Computed values

ordered In0.5Ga1.5O3 in Cm, no. 8 (under uniaxial strain of +2.25% in the [010] direction) was studied in HSE06@PBE, where its calculated energy gap equals 3.18 eV. Measurements on In0.5Ga1.5O3 (alloy) find a band gap of 4.55 eV (film).
K3Sb2Cl9 in P321, no. 150 was studied in LDA, where its electron effective mass m* equals 0.82 m0.
GaAl2N2Sb in P2_1, no. 4 was studied in PBE, where its electron effective mass m* equals 0.28 m0.
Within r2SCAN, ordered Hf0.5Zr0.25Ti0.25Si in Pm, no. 6 is found to have an a-axis length of 5.199 angstrom, a b lattice parameter of 3.741 angstrom, a c lattice constant of 6.824 angstrom, a ρ of 7.612 g/cm3, an average nearest-neighbor distance of 2.555 angstrom and a conventional-cell β of 90.30 degrees.
Within LDA, Cd2TiSnO6 in R3, no. 146 (ε_biax = -1% in the (0001) plane) is found to have a calculated energy gap of 2.14 eV.
Within PBE, LaYSc2O6 in P4/mmm, no. 123 is found to have a calculated lowest direct bandgap of 2.526 eV.
Cs2FBr in P4/mmm, no. 123 was studied in PET-MAD-S 1.6 (machine-learned potential) (remark: without LO-TO splitting), where its highest Γ-point phonon frequency equals 153 cm^-1.
corundum-type In2S3 (+2.4% (0001) biaxial strain, out-of-plane dimension fixed) was studied in PBE (remark: without LO-TO splitting), where its highest Γ-point phonon frequency equals 290 cm^-1. In the lab, unstrained In2S3 (tetragonal defect spinel, I41/amd) shows a highest zone-centre phonon of 367 cm⁻¹ (Raman scattering).
Within MACE-MPA-0 (machine-learned potential), Ca2PbHf3O9 in P4/mmm, no. 123 (remark: without LO-TO splitting) is found to have a highest Γ-point phonon frequency of 850 cm^-1.
Within PBEsol, FeCl2 in C2/m, no. 12 (under uniaxial strain of +0.5% in the [010] direction) (remark: not the ground state) is found to have a maximum local spin moment of 3.364 μ_B. Experimentally, unstrained FeCl2 (hexagonal, R-3m) has an ordered moment of 4.4 μB (for Fe, neutron diffraction).
In2GaNAs2 in P3m1 was studied in r2SCAN (remark: doubtful: it includes the strain energy of another functional's geometry), where its formation energy per atom equals -0.19 eV/atom.
Hf3Nb2S10 in I4/mmm, no. 139 was studied in SCAN, where its formation energy per atom equals -1.07 eV/atom.
antiperovskite Ca3SnO was studied in PBEsol, where its modulus of rigidity (Hill average) equals 50.06 GPa, its Hill-averaged Young's modulus equals 117.5 GPa, its elastic constant C11 equals 119.3 GPa, its elastic constant C12 equals 30.29 GPa and its elastic constant C44 equals 54.15 GPa.
Zn8S7Se in P3m1 was studied in PBEsol, where its electron effective mass m* equals 0.16 m0.
Within PET-OMat-S (machine-learned potential), LaZnFeO4 in R3m, no. 160 is found to have a B0 of 125 GPa.
AlAsO4 in I-4, no. 82 (under uniaxial strain of -3% in the [001] direction) was studied in PBEsol, where its calculated lowest direct bandgap equals 4.420 eV.